DFT results

GGA-PBEsol gives orthorhombic Ca2SiTe2Se2 [No. 65] a highest Γ-point phonon frequency of the simulation cell of 322.9 1/cm.
HSE gives an arsenic substitutional on sulfur (site 7 of 7) in trigonal W3SnS7Se [No. 156] (1 in 21) (remark: doubtful: it includes the strain energy of another functional's geometry) an energy of substitution of 1.99 eV.
r²SCAN gives the (311) surface of PaO2 [Fm-3m] (8.1 Å film) a work function φ of 2.90 eV.
r²SCAN predicts that Ba2YNbO6 [Fm-3m] has a unit-cell parameter a of 8.459 Å, a density ρ of 6.063 g/cm3, an average nearest-neighbour interatomic distance of 2.219 Å and a shortest nearest-neighbor distance of 1.995 Å. As measured, Ba2YNbO6 (Fm-3m) has a = 8.434 Å (295 K, powder XRD) and a density of 6.11 g/cm³.
r2SCAN+rVV10 gives a sulfur substitutional on selenium (site 1 of 2) in rhombohedral Pd3NiSe6 [No. 146] (1 in 24) an energy of substitution of -0.05 eV.
LDA gives a (110) surface slab of FeIr4Zn (about 8 Å thick, with Os for the outermost Fe) a magnetic moment of 0.12 μB per atom.
PET-MAD-S 1.6 (machine-learned potential) predicts that trigonal VW3CN3(11-20) surface [No. 156] (7.1 Å film) has a surface energy γ of 2.76 J m-2.
GGA-PBEsol gives trigonal In2Au2Sn [No. 164] a lowest ω_opt(Γ) (< 0 if imaginary) of 40.09 1/cm.
HSE gives a (11-20) film of MgYAu4Zn2 (about 9 Å thick, with Cd for the outermost Au) a computed E_gap of 0.00 eV.
rev-vdW-DF2 predicts that monoclinic GeBiSbTe4 [No. 6] has a mean atomic volume of 31.9 Å³/atom.
HSE gives V4Cr5 [I4/mmm] (remark: doubtful: it includes the strain energy of another functional's geometry) a formation energy of 0.50 eV atom⁻¹.
TM predicts that Ag substituting for Cu in CuInCrS4 [Imma] (1 in 4) has an electronic DOS in a window of about ±0.4 eV centered on the Fermi energy of 0.558 states/eV per atom, a spin polarisation near the Fermi level of 44.40 %, a net spin magnetization integrated over the cell of 8.445 μ_B and a max. atomic spin moment ms of 2.771 μ_B.
MACE-MPA-0 (machine-learned potential) predicts that a vanadium substitutional on titanium in hexagonal SrTiSn3 [No. 194] (1 in 6) has an energy of substitution of 0.77 eV.
HSE06+D3(BJ) gives orthorhombic WSTe [No. 44] a computed E_gap of 1.18 eV.
LDA predicts that monoclinic Ag5Al7 [No. 10] has an electronic DOS in a window of about ±0.4 eV centered on the Fermi energy of 0.336 states/eV per atom.
BLYP gives a neutral Tl-on-Cs antisite in CsMgTlF4 [I4mm] (35-atom cell, from the pure elements) (remark: doubtful: it includes the strain energy of another functional's geometry) an E_form of 1.67 eV.